First-principles data

In the lab, unstrained IrO2 (P42/mnm) shows a volume of 10.68 Å³/atom (diffraction).
Task: estimate the GGA-PBEsol result for IrO2 in P42/mnm (+2.4% biaxial strain in the (001) plane).
Answer: volume 10.8 Å³/atom

Experiment gives ZnSe (P63mc) a volume of 22.39 Å³/atom (diffraction).
Q: What does DFT-LDA give for wurtzite ZnSe in P63mc?
A: The volume is 21.4 Å³/atom.

In the lab, K (Im-3m) shows a volume of 75.62 Å³/atom (diffraction).
Task: estimate the r2SCAN meta-GGA result for hcp K in P63/mmc.
Answer: volume 76.7 Å³/atom

Q: What does MACE-MPA-0 (machine-learned potential) give for epsilon-Ni3N?
A: The volume is 9.6 Å³/atom.

When unstrained TiC (Fm-3m) is measured, the volume is 10.13 Å³/atom (diffraction).
Task: estimate the MEAM (force field) result for rock-salt TiC (-1.2% biaxial strain parallel to (001)).
Answer: volume 10.6 Å³/atom

As measured, SrO (Fm-3m) has a volume of 14.99 Å³/atom (diffraction).
Task: estimate the DFT-LDA result for rock-salt SrO in Fm-3m.
Answer: volume 16.3 Å³/atom

Experiment gives La1 Pb3 (Pm-3m) a volume of 30.16 Å³/atom (diffraction).
Q: What does r2SCAN meta-GGA give for La1 Pb3 in Pm-3m?
A: The volume is 30.2 Å³/atom.

Experiment gives PbS (Fm-3m) a volume of 25.86 Å³/atom (120 K, diffraction).
Task: estimate the r2SCAN meta-GGA result for galena (PbS).
Answer: volume 26.7 Å³/atom

Q: What does optB88-vdW give for SnSi3 in Fmm2 (+0.5% biaxial strain in the (001) plane)?
A: The volume is 25.3 Å³/atom.

Task: estimate the GGA-PBEsol result for layered LiRhO2 ([11-20] axis strained uniaxially by +0.8%).
Answer: volume 9.4 Å³/atom

Task: estimate the GGA-PBEsol result for O3 Si1 Sn1 in R-3.
Answer: volume 13.5 Å³/atom

In experiments on Mo (Im-3m), the volume is 15.59 Å³/atom (diffraction).
Task: estimate the GGA-PBEsol result for Mo in Im-3m.
Answer: volume 15.4 Å³/atom

Task: estimate the SevenNet-l3i5 (machine-learned potential) result for TiTaCo6 in P-6m2.
Answer: volume 11.9 Å³/atom

When GeO2 (P42/mnm) is measured, the volume is 9.21 Å³/atom (diffraction).
Q: What does GGA-PBE give for rutile GeO2 in P42/mnm?
A: The volume is 9.9 Å³/atom.

In the lab, AlSb (F-43m) shows a volume of 28.86 Å³/atom (diffraction).
Task: estimate the GGA-PBEsol result for AlSb in F-43m.
Answer: volume 29.2 Å³/atom

Task: estimate the PET-OMAD-S+D3(BJ) (machine-learned potential) result for zinc-blende BeS (under 6 GPa).
Answer: volume 13.0 Å³/atom